DFT results

## LiGaO₂ (lithium metagallate) (P4₁2₁2, tetragonal)
DFT-PBEsol results
volume: 11 Å³ per atom
expt.: LiGaO2 (Pna21): volume 10.75 Å³/atom (diffraction)

## h-gallium monotelluride
DFT (LDA) results
volume: 29 Å³ per atom
expt.: GaTe (C2/m): volume 29.94 Å³/atom (diffraction)

## NiIr₃ (Pm3̄m, cubic)
SevenNet-l3i5 (machine-learned potential) results
volume: 14 Å³ per atom

## rock-salt hafnium(III) nitride
DFT-PBEsol results
volume: 11 Å³ per atom
expt.: volume 11.53 Å³/atom (diffraction)